Computed values

VNbN₂ in P3̄m1, on the lattice of VMoN2 | DFT-PBEsol | ⟨d_NN⟩ 2.075 Å | average nearest-neighbor distance at the 6-coordinate Nb site 2.173 Å
YSc₂InN₄ in I4̄m2, +1.6% uniaxial strain along [110] | DFT-PBEsol | theoretical VBM–CBM gap 0.63 eV
InGaAl2Sb4 in Pm | PET-OMAD-S (machine-learned potential) | atomic volume 30.3 Å^3/atom
Mg₄Zn₃O₇ in Cm, -3% uniaxial strain along [001] | rigid-ion Morse (force field) | atomic volume 9.2 Å^3/atom
VTe2, sheet | DFT-HSE06 | electron affinity (EA) 4.71 eV
Li₂ZnAl in Fm3̄m | PET-MAD-S 1.6 (machine-learned potential) | Hill-averaged shear modulus G_H 21.41 GPa | VRH-averaged elastic modulus E 54.20 GPa | single-crystal elastic constant C11 42.05 GPa | single-crystal elastic constant C12 36.90 GPa | single-crystal elastic constant C44 59.56 GPa | ν_H 0.266
Ba₃ZnP₂O in P4/mmm | PBEsol+U | directionally averaged hole effective mass (harmonic mean) 0.314 m₀
HfSSe in P2/m | DFT-HSE06 | theoretical min. direct gap 1.464 eV
FeNi₂Te₄ in Fd3̄m | DFT-PBEsol | density 7.866 g/cm³ | ⟨d_NN⟩ 2.432 Å | unit-cell parameter a 10.49 Å | average nearest-neighbor distance at the 4-coordinate Te site 2.516 Å
RuPbS₄ in Cmmm | DFT-PBE | theoretical VBM–CBM gap 0.00 eV
Sc₂InN₃ in P3̄m1 | DFT-r2SCAN | low-frequency dielectric constant 41.5
Nb₄C₃Hf in P6₃/mmc, +3% biaxial strain in the (0001) plane, other dimensions held | PET-OMAD-S (machine-learned potential) | strain-induced change in total energy 31.95 meV atom⁻¹ | mean in-plane stress (negative in compression) 12.07 GPa
CuMnO₂ in P1̄ | DFT-PBEsol | maximum site-projected spin moment 3.474 μ_B; vs experimental value: ordered moment = 3.05 μB (triclinic, magnetically ordered, powder, for Mn, earlier neutron diffraction)
Sn₂SSe in Pmn2₁, +2% biaxial strain in the (010) plane | HSEsol | theoretical min. direct gap 1.402 eV
CsCl-type LiHg | PET-MAD-S 1.6 (machine-learned potential) | atomic volume 17.9 Å^3/atom; vs experimental value: volume = 17.76 Å³/atom (diffraction)
hexagonal Mg2Ni in P6222, +2.4% biaxial strain in the (11-20) plane | DFT-r2SCAN | mean density of states in a window of roughly ±0.4 eV centred on E_F 0.518 states/eV per atom
GeSi₁₁ in Cm | RPBE (remark: doubtful: it includes the strain energy of another functional's geometry) | ΔE_f 0.03 eV atom⁻¹
BaCu2PI in I4mm | PET-OMat-S+D3(BJ) (machine-learned potential) | atomic volume 23.4 Å^3/atom
C40 TaSi2 in P6422 | DFT-PBEsol | atomic volume 14.3 Å^3/atom; vs experimental value: volume = 14.47 Å³/atom (diffraction)
Ta₃AlC₂ MAX phase, +0.75% biaxial strain in the (10-10) plane | DFT-PBEsol | atomic volume 13.2 Å^3/atom; vs experimental value: unstrained Ta3AlC2 (P63/mmc): volume = 13.32 Å³/atom (293 K, diffraction)
Sn₂S₃Se in P3m1 | r2SCAN+rVV10 | theoretical min. direct gap 1.320 eV
wurtzite AlN | RPBE+D4 | low-frequency dielectric constant 8.4; vs experimental value: static permittivity = 8.5 (wurtzite, approximate)
diamond (C), -1.5% uniaxial strain along [110] | GW (G0W0@PBE) | theoretical VBM–CBM gap 5.28 eV; vs experimental value: unstrained C (diamond, Fd-3m): band gap = 5.5 eV (300 K)
SiO₂ in Fddd | DFT-PBE | ΔE_f -2.79 eV atom⁻¹; vs experimental value: SiO2 (α): formation enthalpy = -910.86 kJ/mol, or -3.1468 eV/atom (298 K)
MgZnSiO₄ in C2/m, -1% uniaxial strain along [010] | GLLB-SC | electron effective mass m* 0.43 m₀
MoO2, sheet, +4% biaxial strain in its plane | DFT-r2SCAN | strain-induced change in total energy 69.79 meV atom⁻¹ | mean in-plane 2D stress (positive = tensile) 11.45 N/m
tolbachite (CuCl₂) | rev-vdW-DF2 | unit-cell parameter a 6.840 Å | lattice constant b 3.316 Å | lattice parameter c 6.532 Å | density 3.472 g/cm³ | ⟨d_NN⟩ 2.286 Å | lattice angle β of the conventional cell 119.8 °; vs experimental value: a = 6.897, b = 3.296, c = 6.816 Å (monoclinic layered, 293 K, x-ray powder diffraction, on the paper's own axes), density = 3.386 g/cm³ (anhydrous)
TiSi₂ in Immm | DFT-PBEsol | atomic volume 13.8 Å^3/atom; vs experimental value: TiSi2 (Fddd): volume = 14.14 Å³/atom (diffraction)
Zr₂AlN in P6₃/mmc, +2% biaxial strain in the (0001) plane | DFT-r2SCAN | mean density of states in a window of roughly ±0.2 eV centred on E_F 0.386 states/eV per atom
Si4C3Ge in Cm | DFT-PBE | atomic volume 12.6 Å^3/atom
MgCd2O3 in P-3m1, +2% biaxial strain in the (0001) plane | DFT-PBEsol | atomic volume 12.1 Å^3/atom
KTi₂CP in P4mm | DFT-r2SCAN (remark: without LO-TO splitting) | ω_max(Γ) 578 1/cm